According to r²SCAN+D3(BJ), zinc-blende gallium mononitride has a mean atomic volume of 12 Å3/atom. Measurements on GaN (P63mc) find a volume of 11.52 Å³/atom (diffraction). At the PBE+D3 level, cubic CdSr$_{3}$F$_{8}$ (Pm$\bar{3}$m) shows a mean atomic volume of 16 Å3/atom. According to GGA-PBE, hexagonal niobium monophosphide (P$\bar{6}$m2) has a mean atomic volume of 16 Å3/atom. According to PET-OMAD-S (machine-learned potential), Si4C3Ge (P-4m2) has a mean atomic volume of 12 Å3/atom. According to r2SCAN meta-GGA, tetragonal CoRu$_{7}$ (P4/mmm) (+0.8% axial strain in the [001] direction) has a mean atomic volume of 13 Å3/atom. According to CHGNet 0.3.0 (machine-learned potential), In3Al2As2Sb3 (Imm2) has a mean atomic volume of 31 Å3/atom. According to CHGNet 0.3.0 (machine-learned potential), CuCo2O3 (P3m1) (at 16 GPa) (remark: doubtful: it relaxed to a cell whose proportions differ from the given one's by over 8%) has a mean atomic volume of 11 Å3/atom. According to PET-OMat-S (machine-learned potential), monoclinic ordered Mg$_{0.25}$Zn$_{0.75}$S (Pm) (+1.2% axial strain in the [010] direction) has a mean atomic volume of 21 Å3/atom. According to PBE+D3(BJ), hexagonal ordered W$_{0.75}$Mo$_{0.25}$S$_{2}$ (P$\bar{6}$m2) (at p = 6 GPa) has a mean atomic volume of 16 Å3/atom. According to PET-OMAD-S (machine-learned potential), cubic zirconium oxide sulfide has a mean atomic volume of 15 Å3/atom. Experiment gives it a volume of 15.40 Å³/atom (diffraction). According to SevenNet-0 (machine-learned potential), rhombohedral HfSr$_{4}$O$_{6}$ (R$\bar{3}$c) has a mean atomic volume of 16 Å3/atom. According to GGA-PBEsol, V5CN4 (R-3m) has a mean atomic volume of 9 Å3/atom.